tetragonal AgBSe2 (I-42d)
functional: DFT-HSE06
calculated VBM–CBM gap: 2.56 eV

hexagonal BiAgNa (P63/mmc)
functional: DFT-r2SCAN
calculated VBM–CBM gap: 0.00 eV

RbAuP (Cmce)
functional: HSE06 with spin-orbit coupling
calculated VBM–CBM gap: 1.24 eV

KAlTe2 (I-42d)
functional: DFT-HSE06
calculated VBM–CBM gap: 2.97 eV

Na3LuSb2F12 (Pc)
functional: G0W0 with spin-orbit coupling
calculated VBM–CBM gap: 7.66 eV

orthorhombic GaBa2SbS5 (Pnma)
functional: DFT-HSE06
calculated VBM–CBM gap: 3.06 eV

PbZr(BO3)2 (R-3)
functional: DFT-r2SCAN
calculated VBM–CBM gap: 4.50 eV

tetragonal GaPO4 (I-4)
functional: G0W0 with spin-orbit coupling
calculated VBM–CBM gap: 8.61 eV
lab value: GaPO4 (P3121): band gap 7.1 eV

tetragonal MnSr2Si2O7 (P-421m)
functional: DFT-r2SCAN
calculated VBM–CBM gap: 2.73 eV

Ca(ClO2)2 (C2)
functional: DD-r²SCANH
calculated VBM–CBM gap: 5.35 eV

tetragonal K3GeClF6 (P4/mbm)
functional: DFT-HSE06
calculated VBM–CBM gap: 6.75 eV

orthorhombic BaCsSb (Pnma)
functional: G0W0 with spin-orbit coupling
calculated VBM–CBM gap: 2.21 eV

monoclinic Hg2SbF7 (P2/m)
functional: DFT-HSE06
calculated VBM–CBM gap: 2.72 eV

orthorhombic ZnMgNF (Imma)
functional: DFT-HSE06
calculated VBM–CBM gap: 2.40 eV

orthorhombic GaAgK4S4 (I222)
functional: DFT-HSE06
calculated VBM–CBM gap: 3.21 eV

trigonal Mg2CaN2 (P-3m1)
functional: DD-r²SCANH
calculated VBM–CBM gap: 3.89 eV
lab value: band gap 3.2 eV (trigonal P-3m1, powder, 300 K, diffuse reflectance)